Computed values

KFeF<sub>6</sub> (R-3m); r²SCAN+SOC; theoretical band gap E<sub>g</sub>: 2.05 eV
NaLiTe (P4<sub>2</sub>/mmc); PBEsol; atomic volume: 27.6 Å³ per atom; vs measured: NaLiTe (Pnma): volume = 25.07 Å³/atom (diffraction)
Al<sub>7</sub>P<sub>2</sub>As<sub>3</sub>Sb<sub>2</sub> (R3m), (10-10) plane strained biaxially by -1.5%; PBEsol; lowest optical phonon frequency at Γ (imaginary shown as negative): 32.89 cm⁻¹
Cd<sub>4</sub>PbS<sub>5</sub> (R3m); PET-OMat-S (machine-learned potential); ΔH<sub>f</sub>: -0.58 eV atom⁻¹